Calculated properties

1. AgAsSe<sub>2</sub> [R-3m, No. 166]: revPBE+D3 E<sub>f</sub> -0.1 eV per atom; vs experiment: AgAsSe2 (phase not stated): formation enthalpy = -54.4 kJ/mol, or -0.141 eV/atom (298 K, EMF)
2. NaClO3 [P213]: DFT-PBEsol modulus of elasticity in shear (isotropic) 13.9 GPa, polycrystalline elastic modulus E 35.5 GPa, Poisson's ratio of a randomly oriented polycrystal 0.273, stiffness matrix element C11 49.8 GPa, stiffness matrix element C12 14.2 GPa, stiffness matrix element C13 14.2 GPa; vs experiment: shear modulus = 13.8 GPa (cubic, 298 K, Hill average of single-crystal constants, ultrasonic pulse), Poisson's ratio = 0.277 (cubic, 298 K, Hill average of single-crystal constants, resonance), C11 = 49.6 GPa (cubic), C12 = 13.9 GPa (single crystal, 299 K)
3. α-Co<sub>2</sub>SiO<sub>4</sub>: DFT-PBE (remark: in its own antiferromagnetic order) magnetization M 0.0 μ_B/atom
4. mixed-valence perovskite AuCsI<sub>3</sub>: vdW-DF-cx a-axis length 8.169 Å, c 11.901 Å; vs experiment: a = 8.285, c = 12.085 Å (tetragonal distorted perovskite, single crystal, 298 K, single-crystal X-ray diffraction)